ZnHg2MgSeTe3 (Cm)
functional: HSE06
calculated VBM–CBM gap: 0.84 eV

AuGaI4 (I-4), on the lattice of AgGaI4
functional: evGW0@r²SCAN
calculated E_g^dir: 3.679 eV

SnGeO3 (R3)
functional: r²SCAN+rVV10
hole conductivity effective mass (directional harmonic mean): 0.697 m₀
maximum phonon frequency at Γ (simulation cell): 679.6 1/cm
ΔH_mix relative to Sn2O3 (R-3) and Ge2O3 (R-3): 18.38 meV per atom

GaInBa2O5 (Ima2)
functional: rMS-RPBEl
atomic volume: 16.2 A^3/atom

AlCu2Rh (P4/mmm)
functional: GGA-PBEsol
electrical resistivity at 300 K: 9.7 uOhm cm

As2OSeS (P1)
functional: r²SCAN+D3(BJ)
atomic volume: 21.6 A^3/atom

HfMoWO8 (P3m1)
functional: HSE06+D3
volumetric mass density: 5.369 g cm⁻³
mean NN distance: 1.779 Å
unit cell dimension a: 5.835 Å
cell parameter along the c axis: 6.150 Å
average distance between W and its 4 nearest neighbours: 1.774 Å
average distance between Mo and its 4 nearest neighbours: 1.754 Å

Sn7Si (I-42m)
functional: GGA-PBEsol
volumetric mass density: 6.983 g cm⁻³
mean NN distance: 2.857 Å
unit cell dimension a: 8.068 Å
cell parameter along the c axis: 6.277 Å
mean distance between the silicon site and the 6 closest atoms: 2.880 Å

Si2TeS3 (C2)
functional: r²SCAN
electron effective mass m*: 0.50 m₀

Ta2TiGe6 (C222)
functional: HSE06
enthalpy of formation: -0.35 eV atom⁻¹

MgSiAs2 (Pna21)
functional: HSE06
calculated VBM–CBM gap: 2.09 eV
experimental value: MgSiAs2 (I-42d): optical gap = 1.83 eV (at an unstated temperature)

MgCaPO4F (C2/c), sheared by +1.12% between the [100] and [010] axes
functional: r²SCAN+D4
calculated VBM–CBM gap: 6.60 eV

AlCa4As (P4/mmm)
functional: BEEF-vdW
atomic volume: 32.8 A^3/atom

Al5CoLa (P4/mmm), P = 3 GPa
functional: HSE06
DOS near E_F (about ±0.2 eV): 0.209 states/eV per atom

Fe3PdC (Pm-3m)
functional: optB86b-vdW+SOC
net magnetization: 1.42 μB per atom

MgAg2GeSSe3 (Cm)
functional: HSE06
calculated E_g^dir: 1.324 eV
hole conductivity effective mass (directional harmonic mean): 0.410 m₀

Zr4Fe2Pd2Bi3Sb (C2)
functional: r²SCAN
remark: without LO-TO splitting
highest optical phonon frequency at Γ: 239 1/cm

Sc3AsS2Se4 (Cm), +0.75% uniaxial deformation along [010]
functional: rVV10
atomic volume: 23.5 A^3/atom

Ru2SrO6 (P-31m), biaxially strained by -0.8% in the (10-10) plane
functional: GAM
lowest optical-branch frequency at the BZ center (negative for an imaginary mode): 114.3 1/cm

Cd2Mg2STe3 (Pmm2)
functional: MACE-MPA-0 (machine-learned potential)
enthalpy of formation: -0.76 eV atom⁻¹

Rh3PtB4 (C222)
functional: PET-OMat-S (machine-learned potential)
maximum phonon frequency at Γ (simulation cell): 762.8 1/cm

Rh2TiHf3 (P4mm), biaxially strained by -1.5% in the (001) plane
functional: LDA
DOS near E_F (about ±0.2 eV): 0.666 states/eV per atom

RuMoCr (Imma)
functional: r²SCAN
volumetric mass density: 10.01 g cm⁻³
mean NN distance: 2.547 Å
unit cell dimension a: 4.807 Å
b lattice parameter: 5.015 Å
cell parameter along the c axis: 6.856 Å
average distance between Cr and its 6 nearest neighbours: 2.428 Å

ZnGaCu (P4/nmm)
functional: PET-MAD-S 1.6 (machine-learned potential)
compression modulus: 83 GPa